Calculated properties

RbCdIn2P3 [P42/mmc, No. 131] was studied in an optimally tuned hybrid with spin-orbit coupling, where its theoretical band gap E_g equals 0.78 eV.
Within PBE, HfNiPH [Pnma, No. 62] is found to have a theoretical band gap E_g of 0.00 eV.
Within r2SCAN+rVV10, Cs4Fe2O5 [P321, No. 150] is found to have a theoretical band gap E_g of 2.28 eV.
When ZrSnSe3 (Pnma) is measured, the band gap is 1.0 eV (orthorhombic needle-like phase, single crystal, 300 K, spectroscopic ellipsometry). Within HSE06+D3, ZrSnSe3 [Pnma, No. 62] is found to have a theoretical band gap E_g of 1.02 eV.